Calculated properties

Compound & Symmetry & System & Theory & Result & experimental value \\
\hline
MnZrSe3 & P21/m, no. 11 & - & r2SCAN+rVV10 & V/N 23 Å3/atom & - \\
Li12MnO7 & R-3m & - & r2SCAN+U & ΔEf -2.0 eV per atom & - \\
SnS3 & P3121, no. 152 & - & r2SCAN+rVV10 & ΔEf -0.2 eV per atom & - \\
FeCoPd2Pt2 & Amm2, no. 38 & - & r2SCAN with spin-orbit coupling, self-consistent & self-consistent r2SCAN magnetocrystalline anisotropy constant K 2.21 MJ/m³; magnetocrystalline anisotropy energy per magnetic site in r2SCAN with self-consistent spin-orbit coupling 0.583 meV & - \\
NbMoFeRu3ZnSn & P4/nmm, no. 129 & (100)-oriented surface & GGA-PBEsol & vacuum work function 4.6 eV & - \\
Sr2CuSbO6 & I4/m, no. 87 & - & r2SCAN+U & largest atom-resolved magnetic moment 0.99 μB; magnetization 0.00 T; energetic preference for ferromagnetism over the lowest-lying alternative ordering -41 meV per magnetic atom & - \\
cubic strontium fluoride & - & (331)-oriented surface & r²SCAN & E_surf 0.6 J/m2 & SrF2 (fluorite, Fm-3m): surface energy = 0.356 J/m² (controlled cleavage) \\
CdSiAsP & I212121, no. 24 & - & HSE & ΔEf -0.2 eV per atom & - \\
K14(Se3)(PO4)4 & P1, no. 1 & (1-11)-oriented surface & r²SCAN & E_surf 0.3 J/m2 & - \\
NiS & P4/nmm & - & r2SCAN+rVV10 & V/N 16 Å3/atom & NiS (R3m): volume = 13.96 Å³/atom (diffraction) \\
NiTiB6N6F6 & P312, no. 149 & - & r2SCAN+rVV10 & elastic shear modulus 59 GPa; Young's modulus 146 GPa & - \\
U2TiC2 & P2/c, no. 13 & - & r²SCAN & calculated density 13.04 g/cm3; energy relative to competing phases 59 meV/atom; cohesion energy 6.65 eV per atom; electronic density of states at the Fermi level N(EF) 0.89 per eV per atom & - \\
Cr2Ge & P-3m1, no. 164 & - & r²SCAN & ΔEf 0.1 eV per atom & - \\
Mg7Fe22O40 & Cm, no. 8 & - & r2SCAN+U & ΔEf -1.9 eV per atom & - \\
YFeAl & Pnma, no. 62 & - & r²SCAN & elastic shear modulus 42 GPa; Young's modulus 107 GPa & - \\
AgGaSnO2 & P-3 & - & r2SCAN+rVV10 & ΔEf -1.3 eV per atom & - \\
PbHg2F6 & P321 & - & r²SCAN & calculated density 9.35 g/cm3; energy relative to competing phases 20 meV/atom; cohesion energy 2.92 eV per atom & - \\
W5AuBi & P3m1, no. 156 & - & r²SCAN & V/N 19 Å3/atom & - \\
spinel MnSc2S4 & - & - & r²SCAN & V/N 21 Å3/atom & volume = 21.30 Å³/atom (diffraction) \\
PtSc2S4 & C2/c, no. 15 & - & r2SCAN+rVV10 & V/N 20 Å3/atom & - \\
TiNb2O3 & P4/mmm, no. 123 & - & r2SCAN+U & calculated density 6.45 g/cm3; energy relative to competing phases 60 meV/atom; electronic density of states at the Fermi level N(EF) 0.20 per eV per atom & - \\
magnesium hexafluorosilicate (MgSiF6) & R-3, no. 148 & - & derived from diffusion Monte Carlo on cohesion (with LDA's fixed nodes) and from the RPA on formation and cohesion (on r2SCAN's orbitals) & RPA underestimation of the cohesive energy 0.27 eV per atom & - \\
RhSF & P63mc, no. 186 & - & HSE & calculated energy gap 2.5 eV & - \\
NaAgF2 & R-3m, no. 166 & - & r²SCAN & ε∞ (r2SCAN) 2.68 & - \\